Computed values

formula, symmetry, system, functional, remark, total magnetic moment per atom [μ_B/atom], observed
Co2Ni4In2BC, "I4/mmm, No. 139", -, optB86b-vdW, -, 0.13, -
Heusler-type trimanganese silicide, -, uniaxially strained by -2.4% along [001], WC, -, 0.30, -
Ba2IrZnO6, Fm-3m, -, GGA-PBEsol, not the ground state, 0.27, -
Cu2YBiO6, "R3, No. 146", -, r²SCAN, doubtful, 0.00, -
SrCeHg2, "P4/mmm, No. 123", -, GGA-PBEsol, -, 0.23, -
FeMnNi, "I4mm, No. 107", -, PBEsol+SOC, doubtful, 0.19, -
TiVS2Te2, "P-6m2, No. 187", -, optB88-vdW, -, 0.17, -
B20 manganese silicide, -, "under biaxial strain of +2.25% in the (001) plane, other dimensions fixed", r²SCAN, -, 1.03, unstrained MnSi (P213): saturation moment per atom 0.2 μB (magnetization measurement)
SrCr2Sb2, P-3m1, -, HSE12s, -, 1.60, -
MoRu, "Pm-3m, No. 221", -, vdW-DF-cx, -, 0.00, -
V2Pd5Pt, "I4/mmm, No. 139", -, vdW-DF2, not the ground state, 0.33, -
cubic BaFeO3, -, +1.2% equibiaxial strain in (111), LAK, -, 0.81, "unstrained BaFeO3 (cubic perovskite, Pm-3m): saturation moment per atom 0.7 μB (powder, in a saturating field, magnetisation)"
TiNiIn, P63/mmc, on the lattice of TiPtIn, HSE, -, 0.02, -
Ba2Er2O5, "C2/m, No. 12", -, mBEEF, -, 0.67, -
gamma′-Ni3Al, Pm-3m, +2.4% biaxial strain in the (110) plane, GGA-PBEsol, -, 0.18, "unstrained Ni3Al (L12, Pm-3m): saturation moment per atom 0.0575 μB"
Ca2La4Mn2ON, I4/mmm, -, HSE, -, 0.95, -